{"formula": "cubic Laves phase GdIr₂", "xc": "B3LYP", "spin moment of gadolinium [Bohr magnetons]": 7.11}
{"formula": "hexagonal BaSn₅", "sg": "P6/mmm, No. 191", "xc": "revPBE", "atomic volume [Å³/atom]": 31.7}
{"formula": "C15 YAl₂", "xc": "r²SCANh", "enthalpy of formation [eV/atom]": -0.59, "observed": "formation enthalpy -160.4 kJ/mol, or -0.5542 eV/atom (Calvet calorimetry)"}
{"formula": "B20 FeGe", "sg": "P213", "xc": "r²SCAN+D4", "longitudinal sound velocity [km/s]": 5.29, "transverse speed of sound [km/s]": 3.11, "θ_Debye [K]": 439, "observed": "Debye temperature 390 K (cubic B20, single crystal, calorimetric, low-temperature specific heat)"}
{"formula": "alabandite (MnS)", "xc": "DFT-r2SCAN", "enthalpy of formation [eV/atom]": -1.08, "observed": "formation enthalpy -213.8 kJ/mol, or -1.108 eV/atom (alabandite, 298.15 K)"}
{"formula": "CaFe4Sb12", "sg": "Im-3", "xc": "BEEF-vdW", "a [Å]": 9.270, "observed": "a = 9.171 Å (skutterudite)"}
{"formula": "AlB2-type ZrB₂", "xc": "r²SCAN+rVV10", "crystal cohesive energy [eV/atom]": 7.28, "observed": "cohesive energy 484.15 kcal/mol (derived from formation enthalpy at 298 K)"}
{"formula": "monoclinic TlAsSe₂", "sg": "P2₁/c, No. 14", "xc": "DFT-HSE06", "remark": "it relaxed far from the starting structure", "theoretical bandgap [eV]": 1.80}
{"formula": "fergusonite LaNbO4", "sg": "C2/c", "xc": "RPBE", "high-frequency relative permittivity": 4.51}
{"formula": "hcp Dy", "sg": "P63/mmc", "xc": "RPBE", "a [Å]": 3.676, "cell parameter along the c axis [Å]": 5.707, "observed": "a = 3.58, c = 5.62 Å (hcp)"}
{"formula": "monoclinic KYbSiS₄", "sg": "P2₁, No. 4", "xc": "HSE06, corrected for spin-orbit coupling", "enthalpy of formation [eV/atom]": -1.46}
{"formula": "1T-VSe₂", "xc": "DFT-r2SCAN", "atomic volume [Å³/atom]": 21.6}
{"formula": "Zr₂SnC MAX phase", "sg": "P6₃/mmc, No. 194", "xc": "DFT-r2SCAN", "elastic stiffness c33 [GPa]": 247, "elastic stiffness c44 [GPa]": 95.4, "elastic stiffness c66 [GPa]": 85.9}
{"formula": "Fe3P", "sg": "I-4", "xc": "MS2", "spin moment of iron [Bohr magnetons]": 2.30, "observed": "ordered moment 1.25 μB (Fe3P type, for Fe, Fe(III) site, neutron diffraction)"}
{"formula": "Bi2CdS4", "sg": "C2/m", "case": "on the r2SCAN+rVV10 structure", "xc": "CAM-B3LYP", "theoretical bandgap [eV]": 4.41}
{"formula": "orthorhombic CsSmGeSe₄", "sg": "P2₁2₁2₁, No. 19", "xc": "r²SCAN0", "enthalpy of formation [eV/atom]": -1.47}